When Hf2S2SeTe [P3m1] (-1.2% biaxial strain in the (0001) plane) is calculated with PBE+D3(BJ), the V/N is 23.4 A^3/atom. When Y2IrNi [Fm-3m] is calculated with PBE, the average DOS within approximately ±0.2 eV of the Fermi level is 0.549 states/eV per atom and the ⟨vF⟩ is 5.912 10⁵ m/s. We ran WC on tetragonal Mn2CaBaO6 [P4/mmm] (remark: not the ground state) and found that its calculated bandgap is 0.00 eV. We ran PBE+U on tetragonal V4MnCs2O13 [I4mm] and found that its ΔEf is -2.25 eV atom⁻¹. When La2ScAlO6 [P-6m2] is calculated with PBE, the V/N is 14.5 A^3/atom. When B2 PdMg (+1% uniaxial strain along [001]) is calculated with LAK, the V/N is 16.4 A^3/atom. When unstrained PdMg (Pm-3m) is measured, the volume is 15.19 Å³/atom (diffraction). We ran optB86b-vdW on tetragonal SnSi4Ge5 [I-4] (+1% uniaxial strain along [001], other dimensions held) and found that its effective mass of electrons is 0.27 m₀. We ran PBEsol on HfZrMo2O8 [C222] and found that its V/N is 13.4 A^3/atom. We ran WC on cubic Co2ZnGe [Fm-3m] (on the lattice of FeCo2Ge) and found that its net magnetic moment μ is 0.00 μB per atom. When AgVS3 [R3c] is calculated with PBEsol, the ρ_calc is 4.747 g/cm³, the mean nearest-neighbor separation is 2.250 angstrom, the unit cell dimension a is 6.177 angstrom, the c-axis lattice parameter is 16.20 angstrom and the average nearest-neighbor distance at the 6-coordinate V site is 2.379 angstrom. When LiAuReCl6 [R3] is calculated with rev-vdW-DF2, the maximum spin magnetic moment on a single atom is 2.254 μ_B. We ran r²SCAN on GaBiO4 [P3121] (+3% biaxial strain in the (0001) plane) (remark: doubtful) and found that its harmonic average of the effective mass of holes over crystal directions is 5.380 m₀.